Simulation summary

| formula | space group | case | theory | result | measured |
|---|---|---|---|---|---|
| Li4InSbO6 | C2, No. 5 | - | DD-RSH-CAM with spin-orbit coupling | calculated Eg 6.60 eV | - |
| Ba5Cd2Sb4O2 | C2/m, No. 12 | gap: HSE06 | Meep, on r²SCAN+rVV10 with the gap of HSE06 | two-pitch best-focus delta of the mask 10.3 nm; dense-line contrast of the mask 94.6 % | - |
| magnesium titanium nitride (Mg2TiN2) | P-3m1, No. 164 | - | r²SCAN+rVV10 | bulk modulus B 130 GPa | - |
| yttrium hafnium nitride (YHf3N4) | P63/mmc, No. 194 | - | Meep, on r²SCAN | wire-grid extinction ratio (ER) at λ = 248 nm 21.1 dB; wire-grid polarizer transmittance at 248 nm 52 % | - |
| Ca-In compound CaIn | Pm-3m, No. 221 | - | r²SCAN+rVV10 | formation enthalpy -0.58 eV per atom | - |
| beta-LiGaO2 | - | - | an optimally tuned hybrid (PBE-based, with a spin-orbit correction) | calculated lowest direct band gap minus fundamental band gap from the optimally tuned hybrid 0.00 eV | - |
| spinel CoCr2O4 | - | - | r²SCAN+U | phonon mean free path at 50% cumulative lattice thermal conductivity at 300 K (BTE, r2SCAN+U) 200.6 nm; four-phonon contribution to the total scattering rate of heat-carrying phonons at 300 K (BTE, r2SCAN+U) 3.3 % | - |
| calcium rhodium platinum phosphide (Ca2RhPtP2) | Pmc21, No. 26 | - | the Boltzmann equation for a metal (r²SCAN, scaled by Ziman's formula, with PBEsol's spin-orbit correction) | phonon-limited resistivity at 77 K from the Ziman formula (r2SCAN, including any spin-orbit correction) 17.55 μΩ cm | - |
| Ta-Nb compound Ta4Nb3 | R-3m, No. 166 | - | r²SCAN+D4 | magnetic moment 0.00 Bohr magnetons per atom | - |
| Fe5Ge2B | I4/mcm, No. 140 | (101) facet | r²SCAN | electron work function 4.54 eV | - |
| ScHfSbO6 | P312 | - | r²SCAN | cell volume per atom 12.1 Å³/atom | - |
| Fe-Co-Al compound FeCo3Al2 | P-3m1, No. 164 | - | r²SCAN | bulk modulus B 192 GPa | - |
| cubic Laves phase LaAl2 | Fd-3m | - | anisotropic Eliashberg theory in PBEsol | superconducting transition temperature from anisotropic Eliashberg theory 2.8 K | superconducting temperature 3.23 K |
| magnesium cadmium selenide (Mg2CdSe3) | Cc, No. 9 | - | derived from AMSET without the carriers' screening of phonons (r²SCAN's bands fitted to HSE06's, with spin-orbit coupling), and from the phonons' Boltzmann equation (r²SCAN+rVV10) | peak p-type ZT at 900 K with the lattice thermal conductivity scaled from 300 K 0.336 | - |
| ordered Mg0.25Zn0.75Te | I-42m, No. 121 | - | r²SCANh | calculated smallest direct band-gap energy Eg,dir 2.53 eV; calculated Eg (with SOC) 2.25 eV; volumetric mass density 5.09 g/cc; energy above the convex hull of competing phases 13 meV per atom | Mg0.25Zn0.75Te (alloy, F-43m): band gap 2.4 eV (UV-vis-NIR transmittance) |
| lanthanum tungsten nitride (La2WN3) | C2/c, No. 15 | - | r²SCAN | modulus of elasticity in shear 74 GPa; Young's modulus 191 GPa | - |